When InS (Pnnm) (+3.6% biaxial strain in the (100) plane, other dimensions held) is calculated with GGA-PBE (remark: without LO-TO splitting), the highest Γ-point phonon frequency is 304 1/cm. When unstrained InS (Pnnm) is measured, the highest zone-centre phonon is 317.6 cm⁻¹ (single crystal, 300 K, Raman scattering).

We ran PET-OMat-S (machine-learned potential) on lithium iodide (Fm-3m) (at 1 GPa) (remark: without LO-TO splitting) and found that its highest Γ-point phonon frequency is 150 1/cm. As measured, LiI (Fm-3m) has a highest zone-centre phonon of 144 cm⁻¹ (film, far-infrared transmission).

We ran PET-OMat-S (machine-learned potential) on Ni3PdGe2Si2 (Pm) (remark: without LO-TO splitting) and found that its highest Γ-point phonon frequency is 352 1/cm.

We ran GGA-PBEsol on lithium zinc phosphide (F-43m) (+1% biaxial strain in the (001) plane) (remark: without LO-TO splitting) and found that its highest Γ-point phonon frequency is 376 1/cm. As measured, unstrained LiZnP (F-43m) has a highest zone-centre phonon of 363 cm⁻¹ (Raman scattering).

When indium aluminum sulfide (InAlS3) (Cm) (-3% uniaxial strain along [010]) is calculated with PBE+D3(BJ) (remark: without LO-TO splitting), the highest Γ-point phonon frequency is 409 1/cm.

When intermetallic Th2Al (I4/mcm) is calculated with GGA-PBEsol (remark: without LO-TO splitting), the highest Γ-point phonon frequency is 277 1/cm.

We ran PET-OMat-S (machine-learned potential) on NiCoGeSi (P2_1/m) (remark: without LO-TO splitting) and found that its highest Γ-point phonon frequency is 397 1/cm.

When B3 magnesium oxide is calculated with GGA-PBEsol (remark: without LO-TO splitting), the highest Γ-point phonon frequency is 499 1/cm. As measured, MgO (rocksalt, Fm-3m) has a highest zone-centre phonon of 396 cm⁻¹ (single crystal, 300 K, infrared spectroscopic ellipsometry).

When hcp Cd (P63/mmc) (+2.25% uniaxial strain along [11-20]) is calculated with GGA-PBEsol (remark: without LO-TO splitting), the highest Γ-point phonon frequency is 119 1/cm.

We ran PET-OMat-S (machine-learned potential) on tungsten platinum telluride (WPtTe4) (P-3m1) (remark: doubtful: it relaxed to a cell whose proportions differ from the given one's by over 8%; without LO-TO splitting) and found that its highest Γ-point phonon frequency is 198 1/cm.

When α-PbF2 (Pnma) (-1% biaxial strain in the (010) plane) is calculated with GGA-PBEsol (remark: without LO-TO splitting), the highest Γ-point phonon frequency is 351 1/cm. As measured, unstrained PbF2 (Fm-3m) has a highest zone-centre phonon of 257 cm⁻¹ (300 K, Raman scattering).

When Al2O3 (R3m) (+1.5% biaxial strain in the (0001) plane) is calculated with GGA-PBEsol (remark: without LO-TO splitting), the highest Γ-point phonon frequency is 780 1/cm. Experimentally, unstrained Al2O3 (corundum, R-3c) has a highest zone-centre phonon of 751 cm⁻¹ (ceramic, Raman backscattering).

We ran GGA-PBE on niobium phosphide (I4_1md) (remark: without LO-TO splitting) and found that its highest Γ-point phonon frequency is 381 1/cm. Experimentally, it has a highest zone-centre phonon of 391 cm⁻¹ (single crystal, Raman at room temperature).

We ran MACE-MPA-0 (machine-learned potential) on potassium lanthanum zirconium oxide (KLaZr2O6) (P4/mmm) (remark: without LO-TO splitting) and found that its highest Γ-point phonon frequency is 761 1/cm.

When Cu2ZnGeTe4 (I-42m) (+3% uniaxial strain along [001]) is calculated with PET-OMat-S (machine-learned potential) (remark: without LO-TO splitting), the highest Γ-point phonon frequency is 211 1/cm.

When scheelite-type calcium selenate is calculated with r²SCAN (remark: without LO-TO splitting), the highest Γ-point phonon frequency is 865 1/cm.

We ran SevenNet-0 (machine-learned potential) on NbW2Mo (P2/m) (remark: without LO-TO splitting) and found that its highest Γ-point phonon frequency is 209 1/cm.

When WMoSi4 (Cmmm) (-1.5% biaxial strain in the (100) plane) is calculated with DFT-LDA (remark: without LO-TO splitting), the highest Γ-point phonon frequency is 473 1/cm.

We ran PET-OMat-S (machine-learned potential) on Rb2GeSnIBr5 (Pmmm) (remark: without LO-TO splitting) and found that its highest Γ-point phonon frequency is 147 1/cm.

When GeHf2O6 (C222) is calculated with MACE-MPA-0+D3(BJ) (machine-learned potential) (remark: without LO-TO splitting), the highest Γ-point phonon frequency is 904 1/cm.

When MoWS2Se2 (Pm) (-4.5% biaxial strain in the (001) plane, other dimensions held) is calculated with PBE+D3(BJ) (remark: without LO-TO splitting), the highest Γ-point phonon frequency is 449 1/cm.

We ran PBE+D3(BJ) on hafnium silicon telluride (P4/nmm) (remark: without LO-TO splitting) and found that its highest Γ-point phonon frequency is 327 1/cm.

We ran rev-vdW-DF2 on Ca3SeTe2 (P-6m2) (remark: without LO-TO splitting) and found that its highest Γ-point phonon frequency is 258 1/cm.

When zinc-blende BeSe (F-43m) (-3.6% uniaxial strain along [111], other dimensions held) is calculated with GGA-PBEsol (remark: without LO-TO splitting), the highest Γ-point phonon frequency is 550 1/cm. In experiments on BeSe (F-43m), the highest zone-centre phonon is 501 cm⁻¹ (film, Raman scattering).